Calculated properties

half-Heusler TiIrSb (F-43m, #216), [110] axis strained uniaxially by -1.2% by DFT (PBEsol) => average volume per atom 18.9 Å^3/atom
Ga6Sb3SeS2 (C2/m, #12) by DFT (PBEsol) => density of states within about 0.4 eV of the Fermi energy 0.385 states/eV per atom, maximum zone-centre phonon frequency ω_max of the modelled cell 189.5 1/cm
YZnPO (R-3m) by HSE06 hybrid DFT => theoretical E_g^dir 2.109 eV
yttrium orthoferrite (YFeO3) (R-3c, #167) by DFT-LDA (remark: doubtful) => average volume per atom 9.8 Å^3/atom; vs expt.: YFeO3 (Pnma): volume = 11.19 Å³/atom (diffraction)
GeSbTe3 (R3m) by vdW-DF3-opt1 => average volume per atom 29.5 Å^3/atom
tetragonal perovskite strontium hafnate, (110)-plane biaxial strain: +1.5%, cell clamped out of plane by DFT (PBEsol) => theoretical E_g^dir 3.965 eV; vs expt.: SrHfO3 (Pnma): band gap = 6.1 eV (film, spectroscopic ellipsometry)
CsRbCaF4 (I4mm, #107) by r2SCAN meta-GGA => min. optical phonon freq. at Γ (imag. as negative) 51.10 1/cm, direction-averaged optical dielectric constant 2.134, isotropically averaged refractive index n(λ → ∞) 1.461, birefringence (n_e − n_o) 0.004
silver aluminium selenide (AgAlSe2) (P42/m, #84) by r2SCAN meta-GGA (remark: doubtful: two programs disagree under PBEsol) => mean κ_lat (T = 300 K) 2.342 W/(m K), lattice thermal conductivity perpendicular to the c axis at 300 K 1.186 W/(m K), κ_L,c(300 K) 4.652 W/(m K), mean κ_lat of the monoisotopic crystal at T = 300 K 2.387 W/(m K)
Fr3Cs3H2F4 (C2/m, #12) by r2SCAN+D3(BJ)-ATM (remark: doubtful: it includes the strain energy of another functional's geometry) => formation energy per atom -1.98 eV per atom
Mg2La2Sb2N (I4/mmm, #139) by mBEEF => average volume per atom 23.8 Å^3/atom
VFeRhPt (Pmmm), +1% uniaxial strain along [001] by DFT (PBEsol) (remark: doubtful) => density of states within about 0.2 eV of the Fermi energy 0.568 states/eV per atom, average electron speed at the Fermi level 3.571 10⁵ m/s, spin polarisation near the Fermi level -53.14 %, maximum local spin moment 2.527 Bohr magnetons, strain energy per atom 1.023 meV/atom, axial stress under uniaxial loading (tensile positive) 2.467 GPa
Ba2CrSbSO5 (I4mm, #107) by OFR2 => maximum local spin moment 2.773 Bohr magnetons
YTiS (P4/nmm, #129) by DFT (PBEsol) (remark: without LO-TO splitting) => highest-frequency Γ mode without LO–TO splitting 327 1/cm
zinc blende ZnTe, shear strain of +0.75% between the [110] and [001] directions by WC => strain energy per atom 0.159 meV/atom, shear stress component 0.241 GPa
La5In (P4/mmm, #123) by DFT (PBEsol) => bulk elastic modulus 30 GPa
MgInAlSe4 (I-4, #82), +0.5% isotropic strain within the (110) plane by PET-MAD-S 1.6 (machine-learned potential) => average volume per atom 27.6 Å^3/atom
NiPdAu2Sn8 (I4/mmm, #139) by DFT (PBEsol) => bulk elastic modulus 84 GPa
Al3Pb (Pm-3m) by DFT (PBEsol) (remark: doubtful) => density of states within about 0.4 eV of the Fermi energy 0.481 states/eV per atom
Si5C2Ge3 (Cm, #8) by r2SCAN meta-GGA => density of states within about 0.2 eV of the Fermi energy 0.064 states/eV per atom
MgRhSi (P-62m, #189), lattice fixed to that of MgRhGa by DFT (PBEsol) => theoretical VBM–CBM gap 0.00 eV
GaAlN2 (I-42d, #122), -0.75% isotropic strain within the (001) plane by r2SCAN meta-GGA => average volume per atom 10.8 Å^3/atom
Tl3TeBr (C2/m, #12) by evGW@r2SCAN => theoretical E_g^dir 1.513 eV
WNbGe2 (P-6m2, #187) by DFT-LDA => density of states within about 0.2 eV of the Fermi energy 0.531 states/eV per atom, average electron speed at the Fermi level 4.178 10⁵ m/s
In3SbSeS (Cmcm, #63) by HISS+SOC => theoretical VBM–CBM gap 0.00 eV